At the r2SCAN level, Ta17CrN9 (Cm) shows a volume of 13.2 Å³/atom. According to r2SCAN, CuTi4N3 (P63/mmc) has a volume of 10.9 Å³/atom. According to r2SCAN, BaPd2S4 (P21/m) has a volume of 22.5 Å³/atom. Experimentally, As (Cmce) has a volume of 22.43 Å³/atom (diffraction). According to r2SCAN+rVV10, As (R-3m) has a volume of 23.8 Å³/atom. At the r2SCAN+U+rVV10 level, Mn7OF18 (P-1) shows a volume of 19.6 Å³/atom. According to r2SCAN, FeBeS2 (R3m) has a volume of 16.6 Å³/atom. At the r2SCAN+rVV10 level, TiEr2S5 (Pnma) shows a volume of 18.7 Å³/atom. At the r2SCAN+rVV10 level, Mn2Cr2Mo (I4/mmm) shows a volume of 13.6 Å³/atom.